Simulation summary

[rSCAN] SnBiSbTe4 (R3m, #160): calculated band gap Eg = 0.43 eV
[HSE06@PBE] ordered Ge1.5Si1.5N4 (P-6, #174), under uniaxial strain of -3% in the [11-20] direction: calculated band gap Eg = 4.79 eV
[SCAN] ZrPtS4 (C2/m, #12): calculated band gap Eg = 0.68 eV
[HSE06@PBE] ordered PbMgS1.5Se0.5 (P3m1, #156): calculated band gap Eg = 2.17 eV
[RPBE+D3] zinc blende GaSb, +2% biaxial strain parallel to (001): calculated band gap Eg = 0.00 eV; vs measured: unstrained GaSb (zincblende, F-43m): band gap = 0.73 eV (300 K)
[PBE] Mg2CdHgTe4 (Cm), +2% biaxial strain in the (010) plane: calculated band gap Eg = 0.72 eV
[r2SCAN] cuprite-type Ag2O: calculated band gap Eg = 0.29 eV; vs measured: band gap = 1.4 eV
[PBEsol+D3(BJ)] MgZn2O3 (P3m1, #156): calculated band gap Eg = 1.22 eV; vs measured: MgZn2O3 (alloy, P63mc): band gap = 3.99 eV (film, optical transmission)